1. ordered Sr0.5Ca0.5O [P4/mmm, #123]: DFT (PBEsol) Hill-averaged shear modulus G_H 67.63 GPa, VRH-averaged elastic modulus E 166.4 GPa, Γ-point frequency of the computational cell's topmost phonon branch 378.4 cm⁻¹, energy relative to the composition-weighted average of SrO and CaO in their Fm-3m forms 50.68 meV per atom, ν_H 0.230, isotropic aggregate V_P 6.693 km s⁻¹
2. zirconium nickel stannide half-Heusler: PET-OMAD-S (machine-learned potential) Hill-averaged shear modulus G_H 69.67 GPa, VRH-averaged elastic modulus E 176.3 GPa, elastic modulus C11 238.1 GPa, elastic modulus C12 69.01 GPa, elastic modulus C44 61.20 GPa, ν_H 0.266; vs lab value: shear modulus 75.1 GPa (half-Heusler, isotropic polycrystal, printed as c44, RUS), Young's modulus 187.7 GPa (half-Heusler, polycrystal, RUS), Poisson's ratio 0.262 (half-Heusler, polycrystal, RUS)
3. LiYS2 [R-3m, #166]: PET-OMAD-S (machine-learned potential) Hill-averaged shear modulus G_H 31.16 GPa, VRH-averaged elastic modulus E 77.70 GPa, elastic modulus C11 115.1 GPa, elastic modulus C12 32.06 GPa, elastic modulus C13 25.06 GPa, elastic modulus C33 76.23 GPa
4. tetragonal thallium indium selenide: DFT (PBEsol) Hill-averaged shear modulus G_H 14.83 GPa, VRH-averaged elastic modulus E 38.21 GPa, elastic modulus C11 46.30 GPa, elastic modulus C12 17.93 GPa, elastic modulus C13 17.51 GPa, elastic modulus C33 78.82 GPa; vs lab value: C11 42.11 GPa (single crystal, ultrasonic pulse-echo overlap), C12 12.59 GPa (single crystal, ultrasonic pulse-echo overlap), C13 8.93 GPa (single crystal, ultrasonic pulse-echo overlap), C33 83.54 GPa (single crystal, ultrasonic pulse-echo overlap)
5. rutile GeO2 [P42/mnm], -1.2% biaxial strain in the (001) plane: DFT (PBEsol) Hill-averaged shear modulus G_H 135.3 GPa, VRH-averaged elastic modulus E 344.3 GPa, elastic modulus C11 320.6 GPa, elastic modulus C12 206.8 GPa, elastic modulus C13 182.3 GPa; vs lab value: unstrained GeO2 (P42/mnm): C12 188.2 GPa (single crystal, ultrasonics), C13 187.4 GPa (single crystal, ultrasonics); unstrained GeO2 (rutile structure, P42/mnm): C11 337.2 GPa (298 K); unstrained GeO2 (tetragonal, P42/mnm): shear modulus 150 GPa, Young's modulus 378 GPa
6. NbSiC2 [P3m1, #156]: PET-MAD-S 1.6 (machine-learned potential) Hill-averaged shear modulus G_H 102.2 GPa, VRH-averaged elastic modulus E 261.6 GPa, elastic modulus C11 349.5 GPa, elastic modulus C12 90.19 GPa, elastic modulus C13 126.3 GPa, elastic modulus C33 409.5 GPa
7. InAl2P2Sb [I-4m2, #119]: PET-OMAD-S (machine-learned potential) Hill-averaged shear modulus G_H 31.45 GPa, VRH-averaged elastic modulus E 81.24 GPa, elastic modulus C11 113.6 GPa, elastic modulus C12 30.17 GPa, elastic modulus C13 51.23 GPa, elastic modulus C33 92.49 GPa
8. SrAl2Ga2 [P-3m1, #164]: PET-MAD-S 1.6 (machine-learned potential) Hill-averaged shear modulus G_H 18.94 GPa, VRH-averaged elastic modulus E 49.83 GPa, elastic modulus C11 81.74 GPa, elastic modulus C12 31.32 GPa, elastic modulus C13 36.10 GPa, elastic modulus C33 47.46 GPa
9. Heusler ScPd2Al: PET-OMAD-S (machine-learned potential) Hill-averaged shear modulus G_H 34.76 GPa, VRH-averaged elastic modulus E 95.92 GPa, elastic modulus C11 162.4 GPa, elastic modulus C12 118.2 GPa, elastic modulus C44 47.09 GPa, ν_H 0.380
10. Cu2MoRu [P4/mmm, #123]: PET-MAD-S 1.6 (machine-learned potential) Hill-averaged shear modulus G_H 39.70 GPa, VRH-averaged elastic modulus E 111.3 GPa, elastic modulus C11 274.9 GPa, elastic modulus C12 205.8 GPa, elastic modulus C13 147.3 GPa, elastic modulus C33 199.7 GPa
11. cubic gallium(III) phosphide: DFT (PBEsol) Hill-averaged shear modulus G_H 53.22 GPa, VRH-averaged elastic modulus E 132.0 GPa, elastic modulus C11 134.4 GPa, elastic modulus C12 59.60 GPa, elastic modulus C44 67.41 GPa; vs lab value: shear modulus 56.5 GPa, Young's modulus 140 GPa, C11 141.2 GPa (cubic ZnS structure), C12 62.4 GPa, C44 71.43 GPa
12. rock-salt PbSe [Fm-3m]: DFT (PBE) Hill-averaged shear modulus G_H 26.65 GPa, VRH-averaged elastic modulus E 67.18 GPa, elastic modulus C11 113.5 GPa, elastic modulus C12 13.31 GPa, elastic modulus C44 16.97 GPa, ν_H 0.260; vs lab value: shear modulus 25.3 GPa (rock salt, ultrasonic sound velocity), Young's modulus 64.8 GPa, C11 123.7 GPa (rock salt, 298 K), C12 19.8 GPa (rock salt, 195.8 K), C44 15.91 GPa (298 K), Poisson's ratio 0.29 (300 K, from measured sound speeds, ultrasonic pulse-echo)
13. Ru2CuNi [P3m1, #156]: MACE-MPA-0 (machine-learned potential) Hill-averaged shear modulus G_H 101.1 GPa, VRH-averaged elastic modulus E 261.3 GPa, elastic modulus C11 374.1 GPa, elastic modulus C12 145.7 GPa, elastic modulus C13 127.8 GPa, elastic modulus C33 339.4 GPa
14. tripotassium phosphide [Fm-3m, #225]: DFT (PBEsol) Hill-averaged shear modulus G_H 8.38 GPa, VRH-averaged elastic modulus E 21.59 GPa, elastic modulus C11 21.05 GPa, elastic modulus C12 15.05 GPa, elastic modulus C44 16.14 GPa
15. Lu3TiH8 [Pm-3m, #221]: PET-OMAD-S (machine-learned potential) Hill-averaged shear modulus G_H 66.92 GPa, VRH-averaged elastic modulus E 176.0 GPa, Γ-point frequency of the computational cell's topmost phonon branch 1304 cm⁻¹, energy relative to the composition-weighted average of LuH2 and TiH2 in their Fm-3m forms 45.33 meV per atom, ν_H 0.315, isotropic aggregate V_P 5.320 km s⁻¹
16. CsCl-type RhIn [Pm-3m, #221]: PET-OMAD-S (machine-learned potential) Hill-averaged shear modulus G_H 31.84 GPa, VRH-averaged elastic modulus E 89.49 GPa, elastic modulus C11 165.1 GPa, elastic modulus C12 153.6 GPa, elastic modulus C44 80.61 GPa, ν_H 0.405